{"formula": "HfZr2N4", "sg": "Cmcm", "xc": "r2SCAN", "formation energy per atom [eV atom⁻¹]": -1.78}
{"formula": "Ba16LaAg8Sc7O32", "sg": "I4/mmm", "xc": "r2SCAN", "formation energy per atom [eV atom⁻¹]": -2.68}
{"formula": "Lu2PdO4", "sg": "P21/c", "xc": "r2SCAN", "formation energy per atom [eV atom⁻¹]": -2.86}
{"formula": "zinc-blende ZnPo", "xc": "r2SCAN", "formation energy per atom [eV atom⁻¹]": -0.33}
{"formula": "ordered Bi2Se1.5S1.5", "sg": "Pmc21", "xc": "r²SCAN+D4", "formation energy per atom [eV atom⁻¹]": -0.43}
{"formula": "CaZr63", "sg": "Im-3m", "xc": "r2SCAN", "formation energy per atom [eV atom⁻¹]": 0.11}
{"formula": "Ti9In3O2", "sg": "P-3m1", "case": "no spin", "xc": "r2SCAN", "formation energy per atom [eV atom⁻¹]": -0.95}
{"formula": "orthorhombic perovskite strontium plumbate", "experiment": "formation enthalpy = -949.4 kJ/mol (powder, 298.15 K, isoperibol solution calorimetry in 6M HCl)", "xc": "r²SCAN+rVV10", "formation energy per atom [eV atom⁻¹]": -1.99}
{"formula": "Ni27GeSi26", "sg": "Pm-3m", "xc": "r2SCAN", "formation energy per atom [eV atom⁻¹]": -0.23}
{"formula": "MnFeAl4", "sg": "Cmmm", "xc": "r2SCAN", "formation energy per atom [eV atom⁻¹]": -0.20}
{"formula": "ordered ZnSe0.8S0.2", "sg": "I-4m2", "xc": "r2SCAN", "formation energy per atom [eV atom⁻¹]": -0.87}
{"formula": "Ta3GaC", "sg": "Cmcm", "xc": "r2SCAN", "formation energy per atom [eV atom⁻¹]": -0.55}